DFT results

dilithium trisulfide [#36]
functional: PET-MAD-S 1.6 (machine-learned potential)
formation energy: -0.84 eV atom⁻¹

HgZnTe2 [R-3m]
functional: CHGNet 0.3.0 (machine-learned potential)
atomic volume: 26.8 Å3/atom

InGaAl2O6 [Cm], +0.5% biaxial strain in the (001) plane
functional: DFT-LDA
conduction-band effective mass: 0.30 m₀

Sc3In2N5 [C2/m]
functional: DFT (PBEsol)
formation energy: -1.16 eV atom⁻¹

GePbCSn [#25], at 4.5 GPa
functional: MS2
N(E) within ~0.2 eV of EF: 0.229 states/eV per atom

Gd2O2Se [P-3m1], +1.5% uniaxial strain along [0001]
functional: SevenNet-l3i5+D3(BJ) (machine-learned potential)
strain energy Es: 1.621 meV per atom
tension-positive uniaxial stress: 1.951 GPa

HfCo₂Si₂ [#139], +1.2% biaxial strain in the (001) plane
functional: PET-OMat-S (machine-learned potential)
strain energy Es: 3.914 meV per atom
⟨σ∥⟩ (tension positive): 3.860 GPa

one-dimensional long-period superstructure Cu₃Pd [#123], at 4.5 GPa
functional: WC
calculated VBM–CBM gap: 0.00 eV
measured: Cu3Pd (Fm-3m) at ambient pressure: band gap = 0 eV (a metal, no gap)

GaAlBN3 [P3m1]
functional: DFT (r2SCAN)
conduction-band effective mass: 0.35 m₀

Ga₂InYN₄ [#10], on the lattice of YInAl2N4
functional: WC
calculated VBM–CBM gap: 0.52 eV

ZnPbSiS₄ [#160], at 1.5 GPa
functional: PBE+D3(BJ)
N(E) within ~0.2 eV of EF: 0.268 states/eV per atom

TiVC2 [R-3m], +1% biaxial strain in the (11-20) plane
functional: DFT (PBE)
atomic volume: 9.7 Å3/atom

TlCaF3 [Pm-3m]
functional: DFT (r2SCAN)
bulk elastic modulus: 59 GPa

MnSr₃P₃ [#64]
functional: DFT (PBE)
net magnetization: 0.00 μ_B/atom

NbN [Fm-3m], on the lattice of ZrN
functional: DFT (PBE)
bulk elastic modulus: 175 GPa
measured: unstrained NbN (Fm-3m): bulk modulus = 348 GPa

CuAgLa₂Si₂ [#187], +1.6% uniaxial strain along [0001]
functional: PET-OMat-S (machine-learned potential)
atomic volume: 22.9 Å3/atom

wurtzite BeS [P63mc]
functional: HSE06@PBE
calculated VBM–CBM gap: 4.67 eV
measured: BeS (F-43m): band gap = 5.5 eV

TlCsF₃ [#225], -1.6% biaxial strain in the (110) plane
functional: PET-OMAD-S (machine-learned potential)
atomic volume: 21.3 Å3/atom

NbVN₂ [#156], at 6 GPa
functional: PBE+SOC
N(E) within ~0.2 eV of EF: 0.522 states/eV per atom
avg. Fermi velocity vF: 2.720 10⁵ m/s

GeSiO4 [P21/c]
functional: revPBE
calculated minimum vertical band gap: 2.693 eV

moissanite-6H (carborundum), +1% biaxial strain in the (0001) plane
functional: MACE-MPA-0 (machine-learned potential)
strain energy Es: 3.736 meV per atom
⟨σ∥⟩ (tension positive): 5.586 GPa

WMoSe4 [P-6m2], +1.5% biaxial strain in the (0001) plane
functional: PET-MAD-S 1.6+D3(BJ) (machine-learned potential)
atomic volume: 21.3 Å3/atom

ordered RuGe₀.₇₅Si₀.₂₅ [#146]
functional: DFT (PBE)
elastic stiffness constant C44: 71.94 GPa

strontium hafnium oxide [#74]
functional: DFT (PBE)
remark: without LO-TO splitting
highest-frequency Γ mode without LO–TO splitting: 796 cm⁻¹